DFT results

Q: What does MACE-MPA-0 (machine-learned potential) give for orthorhombic GaScY2N4 (space group Fmmm, orthorhombic)?
A: The E_f is -1.26 eV atom⁻¹.

Task: estimate the r2SCAN result for tetragonal PtMoTi2 (space group P4/mmm, tetragonal).
Answer: E_f -0.66 eV atom⁻¹

Q: What does HISS give for tetragonal GaNi2Ru (space group P4/mmm, tetragonal) (remark: doubtful)?
A: The magnetic moment is 0.76 μB per atom.

Task: estimate the mTASK result for monoclinic Al2Se3S2 (space group Cm, monoclinic) (on the lattice of Ga2Se3S2).
Answer: calculated smallest direct gap 3.051 eV

Q: What does rSCAN give for orthorhombic gallium orthovanadate (GaVO4) (space group Cmcm, orthorhombic) (-0.75% uniaxial strain along [100])?
A: The calculated smallest direct gap is 3.647 eV.

Q: What does PBEsol give for rhombohedral TiAl2BaO6 (space group R3, rhombohedral) (R3 order with 33% unlike pairs)?
A: The E_f is -3.03 eV atom⁻¹.

Q: What does HSE06 give for monoclinic TaBiBa2O6 (space group C2/m, monoclinic) (+1.5% uniaxial strain along [001])?
A: The first-shell Ta bond distance (max.) is 1.998 angstrom and the average transverse strain is -0.487 %.

Task: estimate the PBEsol result for monoclinic Ag2CoLa4 (space group C2/m, monoclinic).
Answer: lowest optical-branch frequency at the BZ center (negative for an imaginary mode) 33.90 cm-1

Task: estimate the PET-MAD-S 1.6 (machine-learned potential) result for L12 TiAl3 (space group Pm-3m) (-3% uniaxial strain along [110]).
Answer: energy difference ΔE with respect to the unstrained lattice 7.812 meV/atom and σ (uniaxial, tension positive) -5.768 GPa

Q: What does HSE06 give for TlCuTiTe3 (space group P21/m)?
A: The cell parameter a is 8.594 angstrom, the lattice constant b is 3.996 angstrom, the lattice parameter c is 10.53 angstrom, the ρ is 6.976 g/cc, the average nearest-neighbour interatomic distance is 2.785 angstrom and the conventional unit cell angle β is 113.1 °.
In experiments on it, a = 8.409, b = 3.956, c = 10.261 Å (single crystal, 115 K, single-crystal X-ray diffraction, on the paper's own axes).

Task: estimate the LDA result for monoclinic ReMoTaSe6 (space group Cm, monoclinic).
Answer: electron band mass 0.94 m_e

Q: What does vdW-DF2 give for monoclinic ZrSeTe (space group P2/m, monoclinic)?
A: The density of states within about 0.4 eV of the Fermi energy is 0.228 states/eV per atom.